Simulation summary

Formula & Space group & Case & Theory & Volume per atom [Å³/atom] & experiment \\
\hline
Sc$_4$Se$_5$ & I4/mmm, no. 139 & - & r2SCAN+rVV10 & 22.3 & - \\
In2MoO5 & P21/c & - & HSE06 & 11.9 & - \\
Mn$_4$GaGeW$_2$O$_{12}$ & P$\bar{1}$, no. 2 & - & r2SCAN+U & 10.5 & - \\
orthorhombic dicobalt phosphide & - & - & PBEsol & 10.2 & volume = 10.92 Å³/atom (diffraction) \\
WFe$_4$ & Fmmm, no. 69 & - & r²SCAN & 12.7 & - \\
TiNbAs$_2$ & P2$_1$/m, no. 11 & - & r²SCAN & 17.9 & - \\
SnTeO4 & P21 & - & r2SCAN+rVV10 & 13.3 & - \\
Ta$_7$Si$_2$N$_{10}$ & P6$_3$/mmc, no. 194 & - & r²SCAN & 10.8 & - \\
AgCu2PO4 & P4/n & - & r2SCAN+rVV10 & 11.6 & - \\
Ba$_2$BiGaO$_5$ & P2$_1$, no. 4 & - & r2SCAN+U & 16.9 & - \\
Ru2WGa & Fm-3m & - & PBEsol & 14.0 & - \\
LiCo$_2$F$_6$ & C2, no. 5 & - & r2SCAN+U & 11.1 & - \\
Fe$_3$Cu$_5$ & C2/m, no. 12 & - & r²SCAN & 11.6 & - \\
ScRu3Au & P21/c & - & r²SCAN & 15.7 & - \\
kusachiite (copper bismuth oxide) & - & - & r2SCAN+U & 15.1 & volume = 15.04 Å³/atom (diffraction) \\
InTaF$_8$ & P2$_1$/c, no. 14 & - & r2SCAN+rVV10 & 14.1 & - \\
Co$_8$(AsPO$_7$)(P$_2$O$_7$)$_3$ & P1, no. 1 & - & r2SCAN+U & 11.2 & - \\
TaV$_4$N$_5$ & P$\bar{6}$m2, no. 187 & - & r²SCAN & 9.0 & - \\
Ga3Ge2 & C2/m & - & r²SCAN & 20.9 & - \\
YSbSe$_4$ & Pnma, no. 62 & - & r2SCAN+rVV10 & 27.1 & - \\
Co13Pt3 & R3m & - & r²SCAN & 11.8 & - \\
CuCoSc2O5 & P3m1 & - & r2SCAN+U & 11.7 & - \\
Ti$_4$Ta$_3$Mn & Im$\bar{3}$m, no. 229 & - & r²SCAN & 17.1 & - \\
Ti$_5$V$_6$O$_{16}$ & R$\bar{3}$m, no. 166 & - & r2SCAN+U & 11.3 & - \\
La$_3$Ni$_4$ & Cmcm, no. 63 & - & r²SCAN & 20.1 & - \\
MgMn$_4$Ge$_3$ & P4mm, no. 99 & - & r²SCAN & 16.3 & - \\
Co$_4$NiPt$_3$ & I4/mmm, no. 139 & - & r²SCAN & 12.8 & - \\
Y$_2$Ga$_4$Ge$_3$ & Cm, no. 8 & nonmagnetic calculation & r²SCAN & 20.2 & - \\
SbSiTe4 & P-1 & - & r2SCAN+rVV10 & 33.4 & - \\
AuInMoS$_4$ & P2$_1$/c, no. 14 & - & r2SCAN+rVV10 & 22.3 & - \\
ZnFeOCl$_3$ & P2$_1$/c, no. 14 & - & r2SCAN+U+rVV10 & 22.4 & - \\
GaGe$_{14}$Bi & F$\bar{4}$3m, no. 216 & - & r²SCAN & 24.0 & - \\